Computed values

Ca2LaIr (Pnma)
functional: r²SCAN
ρ: 5.55 g/cm3
decomposition energy (negative if stable): 19 meV per atom
cohesion energy: 4.23 eV atom⁻¹
density of states at the Fermi level: 0.58 per eV per atom

wolframite-type MgMoO₄ (P2/c)
functional: r²SCAN
mean atomic volume: 11 Å³ per atom
lab value: MgMoO4 (C2/m): volume = 13.23 Å³/atom (293 K, diffraction)